Simulation summary

LAK gives RbPb2Cl5 in P21/c a lattice constant a of 9.074 Å, a cell parameter along the b axis of 8.126 Å, a lattice parameter c of 12.739 Å and a lattice parameter β of 90.21 deg.
In experiments on ThRh3 (Pm-3m), a = 4.139 Å (diffraction). BLYP gives L12 ThRh3 a lattice constant a of 4.212 Å.
Experiment gives YbAl2 (Fd-3m) a = 7.884 Å (powder XRD). HSE06+D3 predicts that YbAl2 in Fd-3m has a lattice constant a of 7.801 Å.
In experiments on PbBr2 (Pnma), a = 8.068, b = 4.767, c = 9.466 Å (on the paper's own axes). OFR2 predicts that orthorhombic PbBr2 has a lattice constant a of 7.970 Å, a cell parameter along the b axis of 4.687 Å and a lattice parameter c of 9.592 Å.